tetragonal Mo-Co compound MoCo (P4/mmm), (001) biaxial strain, ε = +2% by PBEsol => cell volume per atom 12.8 Å^3/atom
orthorhombic Al2Se2Te (Immm) by vdW-DF3-opt2 => cell volume per atom 24.0 Å^3/atom
Mn3Mo (Immm) by OFR2 => cell volume per atom 12.1 Å^3/atom
CsKSbF6 (P3m1) by r2SCAN => cell volume per atom 17.7 Å^3/atom
F (I4/m), at 0.5 GPa by rVV10 => cell volume per atom 14.5 Å^3/atom
trigonal MgGeN2 (P3m1) by PET-OMAD-S (machine-learned potential) => cell volume per atom 12.0 Å^3/atom
rhombohedral TlLaSTe (R3m) by PBEsol => cell volume per atom 31.9 Å^3/atom
orthorhombic manganese telluride (MnTe) (Cmc21) by PBE0-1/3 => cell volume per atom 32.7 Å^3/atom; vs experiment: MnTe (P63/mmc): volume = 24.89 Å³/atom (diffraction)
monoclinic Ca-In-Sn compound Ca2In3Sn (Cm) by r2SCAN => cell volume per atom 27.7 Å^3/atom
tetragonal lead tungsten nitride (Pb3W2N6) (I4/mmm) by r2SCAN => cell volume per atom 15.5 Å^3/atom
Mn4Fe (I4/m), at 6 GPa by PBEsol => cell volume per atom 10.4 Å^3/atom
tetragonal Ca-Y-Ag-Au compound CaY2Ag2Au (I4mm) by MS-B86bl => cell volume per atom 24.3 Å^3/atom
RbBi2 (Fd-3m) by LDA => cell volume per atom 35.3 Å^3/atom
trigonal Ag-Au-Sn compound Ag2AuSn2 (P3m1), under 3 GPa pressure by r2SCAN => cell volume per atom 21.3 Å^3/atom
triclinic H2InIBr4 (P1) by rVV10 => cell volume per atom 29.3 Å^3/atom
CrB-type YGe by SevenNet-l3i5 (machine-learned potential) => cell volume per atom 23.0 Å^3/atom